Simulation summary

When PtGe (Pnma) is measured, the volume is 16.08 Å³/atom (diffraction). At the PBE level, the platinum germanide PtGe [P6_3/mmc, hexagonal] shows an atomic volume of 17.6 Å³ per atom.